Computed values

ordered Hf₀.₅Zr₀.₅C (space group P4/mmm) by MACE-MPA-0 (machine-learned potential) -> G_VRH 195.9 GPa, VRH-averaged elastic modulus E 476.5 GPa, elastic modulus C11 536.6 GPa, elastic modulus C12 152.4 GPa, elastic modulus C13 148.8 GPa, elastic modulus C33 544.1 GPa
ordered Sc₀.₇₅In₀.₂₅N (space group P4/mmm) by DFT-r2SCAN -> G_VRH 144.1 GPa, VRH-averaged elastic modulus E 350.4 GPa, elastic modulus C11 419.5 GPa, elastic modulus C12 79.08 GPa, elastic modulus C13 123.2 GPa
Fe₂WB₃ (space group Amm2) by SevenNet-l3i5 (machine-learned potential) -> G_VRH 104.2 GPa, VRH-averaged elastic modulus E 276.5 GPa
hexagonal LiI by PET-OMAD-S (machine-learned potential) -> G_VRH 3.52 GPa, VRH-averaged elastic modulus E 9.76 GPa, elastic modulus C11 18.83 GPa, elastic modulus C12 12.59 GPa, elastic modulus C13 11.33 GPa, elastic modulus C33 21.45 GPa [experiment: LiI (NaCl structure, Fm-3m): shear modulus = 10.89 GPa (polycrystal, 298 K, Voigt-Reuss-Hill average of single-crystal constants, from single-crystal elastic constants), Young's modulus = 27.45 GPa (polycrystal, 298 K, Voigt-Reuss-Hill average of single-crystal constants, from single-crystal elastic constants)]
SnSiO₃ (space group P2/c) by SevenNet-l3i5 (machine-learned potential) -> G_VRH 43.61 GPa, VRH-averaged elastic modulus E 107.3 GPa, highest phonon frequency at q = 0 for the cell used in the calculation 999.8 cm⁻¹, Poisson's ratio (Hill) 0.230, speed of sound (longitudinal, polycrystalline) 5.186 km s⁻¹, transverse elastic wave velocity in the polycrystal 3.071 km s⁻¹
Sc2In2Al3N7 (space group R3m) by SevenNet-0 (machine-learned potential) -> G_VRH 81.94 GPa, VRH-averaged elastic modulus E 213.9 GPa, elastic modulus C11 299.4 GPa, elastic modulus C12 148.9 GPa, elastic modulus C13 90.34 GPa, elastic modulus C33 392.4 GPa
BP (space group R3̄m) by PBE+D3 -> G_VRH 163.1 GPa, VRH-averaged elastic modulus E 366.2 GPa, elastic modulus C11 404.1 GPa, elastic modulus C12 59.82 GPa, elastic modulus C13 31.64 GPa [experiment: BP (F-43m): shear modulus = 136 GPa, Young's modulus = 324 GPa]
ZnMg₂Li (space group Fm3̄m) by MACE-MPA-0 (machine-learned potential) -> G_VRH 23.38 GPa, VRH-averaged elastic modulus E 57.08 GPa, elastic modulus C11 47.42 GPa, elastic modulus C12 27.44 GPa, elastic modulus C44 40.81 GPa, Poisson's ratio (Hill) 0.221
PbGeSi (space group Imma) by PET-OMat-S (machine-learned potential) -> G_VRH 16.26 GPa, VRH-averaged elastic modulus E 43.66 GPa
SnTe (space group Pnma) by rVV10 -> G_VRH 11.28 GPa, VRH-averaged elastic modulus E 29.23 GPa, Poisson's ratio (Hill) 0.296 [experiment: SnTe (Fm-3m): shear modulus = 19.7 GPa (ultrasonic pulse echo), Young's modulus = 51.2 GPa (ultrasonic pulse echo), Poisson's ratio = 0.267 (isotropic average of measured elastic constants)]
bcc Cr by PET-OMat-S (machine-learned potential) -> G_VRH 117.9 GPa, VRH-averaged elastic modulus E 296.6 GPa, elastic modulus C11 418.6 GPa, elastic modulus C12 96.42 GPa, elastic modulus C44 95.51 GPa, Poisson's ratio (Hill) 0.258 [experiment: shear modulus = 120 GPa (bcc), Young's modulus = 279 GPa (293 K), C11 = 339.8 GPa (bcc, 298 K), C12 = 67.8 GPa (bcc, single crystal, 298 K), C44 = 100 GPa (bcc, single crystal, 300 K, adiabatic), Poisson's ratio = 0.21 (isotropic)]
Ba6SnPbO2 (space group Fm-3m) by DFT-PBE -> G_VRH 25.55 GPa, VRH-averaged elastic modulus E 61.84 GPa, elastic modulus C11 67.42 GPa, elastic modulus C12 19.66 GPa, elastic modulus C44 26.72 GPa, Poisson's ratio (Hill) 0.210
Ni₃Ti₃GeSi₂ (space group P6̄) by MACE-MPA-0 (machine-learned potential) -> G_VRH 78.96 GPa, VRH-averaged elastic modulus E 204.6 GPa, elastic modulus C11 238.5 GPa, elastic modulus C12 105.1 GPa, elastic modulus C13 142.2 GPa, elastic modulus C33 257.1 GPa
ordered In₀.₇₅Ga₀.₂₅As (space group Amm2) by DFT-PBEsol (remark: doubtful) -> G_VRH 27.46 GPa, VRH-averaged elastic modulus E 71.14 GPa, Poisson's ratio (Hill) 0.295, hardness (Vickers, empirical estimate) 4.146 GPa, speed of sound (longitudinal, polycrystalline) 4.135 km s⁻¹, transverse elastic wave velocity in the polycrystal 2.228 km s⁻¹
fcc Y by PET-MAD-S 1.6 (machine-learned potential) -> G_VRH 17.37 GPa, VRH-averaged elastic modulus E 44.73 GPa, elastic modulus C11 49.88 GPa, elastic modulus C12 27.75 GPa, elastic modulus C44 23.50 GPa [experiment: Y (hcp, P63/mmc): shear modulus = 25.8 GPa, Young's modulus = 66.3 GPa (production-grade metal)]
ordered Mg₀.₅Zn₀.₅Al₂O₄ (space group F4̄3m) by MACE-MPA-0 (machine-learned potential) -> G_VRH 98.85 GPa, VRH-averaged elastic modulus E 253.1 GPa, elastic modulus C11 275.6 GPa, elastic modulus C12 150.1 GPa, elastic modulus C44 134.1 GPa
InLiK₄F₈ (space group C2/m) by PET-MAD-S 1.6 (machine-learned potential) -> G_VRH 19.70 GPa, VRH-averaged elastic modulus E 49.44 GPa, Poisson's ratio (Hill) 0.255, speed of sound (longitudinal, polycrystalline) 4.366 km s⁻¹, transverse elastic wave velocity in the polycrystal 2.505 km s⁻¹, Debye temperature from elastic constants 327.1 K
CdTe by Stillinger-Weber (force field) -> G_VRH 19.92 GPa, VRH-averaged elastic modulus E 51.71 GPa, elastic modulus C11 63.37 GPa, elastic modulus C12 32.25 GPa, elastic modulus C44 23.50 GPa [experiment: shear modulus = 13.9 GPa (polycrystal), Young's modulus = 38.4 GPa, C11 = 55.7 GPa (zincblende), C12 = 36.81 GPa (zincblende, 298 K), C44 = 19.9 GPa (cubic, single crystal)]
NiRu₂Si₆ (space group I4/mmm) by PET-OMat-S (machine-learned potential) -> G_VRH 30.42 GPa, VRH-averaged elastic modulus E 85.97 GPa, elastic modulus C11 192.5 GPa, elastic modulus C12 141.4 GPa, elastic modulus C13 154.7 GPa, elastic modulus C33 194.9 GPa
Ru₂LaKO₆ (space group P4/mmm) by SevenNet-l3i5 (machine-learned potential) -> G_VRH 58.66 GPa, VRH-averaged elastic modulus E 157.6 GPa, elastic modulus C11 270.5 GPa, elastic modulus C12 93.32 GPa, elastic modulus C13 132.4 GPa, elastic modulus C33 251.1 GPa
ScGaN2 (space group P3m1), on the lattice of ScInN2 by DFT-PBE -> G_VRH 54.29 GPa, VRH-averaged elastic modulus E 130.9 GPa, elastic modulus C11 149.0 GPa, elastic modulus C12 37.02 GPa, elastic modulus C13 38.50 GPa
B1 BaS by MACE-MPA-0 (machine-learned potential) -> G_VRH 25.58 GPa, VRH-averaged elastic modulus E 64.32 GPa, elastic modulus C11 89.90 GPa, elastic modulus C12 21.35 GPa, elastic modulus C44 20.99 GPa, Poisson's ratio (Hill) 0.258
AlN (space group Fm-3m) by DFT-PBEsol -> G_VRH 227.6 GPa, VRH-averaged elastic modulus E 530.8 GPa, elastic modulus C11 458.9 GPa, elastic modulus C12 167.8 GPa, elastic modulus C44 307.2 GPa [experiment: AlN (P63mc): shear modulus = 137 GPa (ceramic, 298 K), Young's modulus = 350 GPa (typical value)]
Al₃CdPd₂ (space group Fmm2) by PET-OMat-S (machine-learned potential) -> G_VRH 16.32 GPa, VRH-averaged elastic modulus E 46.07 GPa
PtTi₃Si₄ (space group P2₁/m) by PET-MAD-S 1.6 (machine-learned potential) -> G_VRH 59.14 GPa, VRH-averaged elastic modulus E 156.1 GPa
Sn₃Au (space group Pm3̄m) by PET-MAD-S 1.6 (machine-learned potential) -> G_VRH 9.87 GPa, VRH-averaged elastic modulus E 28.04 GPa, elastic modulus C11 63.96 GPa, elastic modulus C12 55.97 GPa, elastic modulus C44 17.79 GPa, Poisson's ratio (Hill) 0.420
ZnCdMgS₃ (space group P3m1) by MACE-MPA-0+D3(BJ) (machine-learned potential) -> G_VRH 18.76 GPa, VRH-averaged elastic modulus E 51.23 GPa, elastic modulus C11 94.44 GPa, elastic modulus C12 48.83 GPa, elastic modulus C13 43.63 GPa, elastic modulus C33 109.7 GPa
cubic SnSrO₃ (space group Pm3̄m) by DFT-PBE -> G_VRH 89.27 GPa, VRH-averaged elastic modulus E 222.0 GPa, elastic modulus C11 279.1 GPa, elastic modulus C12 76.66 GPa, elastic modulus C44 82.07 GPa
ZnAl2Se4 (space group I-4) by DFT-PBE -> G_VRH 24.17 GPa, VRH-averaged elastic modulus E 59.86 GPa, elastic modulus C11 57.11 GPa, elastic modulus C12 25.78 GPa, elastic modulus C13 29.39 GPa
TiZrHfN₃ (space group P3m1) by PET-MAD-S 1.6 (machine-learned potential) -> G_VRH 140.6 GPa, VRH-averaged elastic modulus E 348.2 GPa, elastic modulus C11 391.8 GPa, elastic modulus C12 112.5 GPa, elastic modulus C13 154.7 GPa, elastic modulus C33 372.3 GPa
CuAgNi (space group P3m1) by PET-OMat-S (machine-learned potential) -> G_VRH 48.94 GPa, VRH-averaged elastic modulus E 131.0 GPa, elastic modulus C11 221.5 GPa, elastic modulus C12 104.4 GPa, elastic modulus C13 84.99 GPa, elastic modulus C33 225.7 GPa
NbZrHfN₃ (space group I4mm) by SevenNet-l3i5 (machine-learned potential) -> G_VRH 106.1 GPa, VRH-averaged elastic modulus E 281.4 GPa, elastic modulus C11 422.3 GPa, elastic modulus C12 255.2 GPa, elastic modulus C13 172.0 GPa, elastic modulus C33 400.7 GPa